DFT results

crystal & symmetry & measured & functional & result \\
\hline
GeMgN2 & Pmc2_1 & GeMgN2 (Pna21): band gap 4.28 eV (film, optical transmittance), density 4.41 g/cm³ (X-ray density, X-ray powder diffraction) & HSE06 & calculated smallest valence-to-conduction band separation at the same k-point 3.45 eV; mass density 4.45 g/cm3 \\
Br2H6N2Sn & C2 & - & HSE06 & calculated smallest valence-to-conduction band separation at the same k-point 3.39 eV \\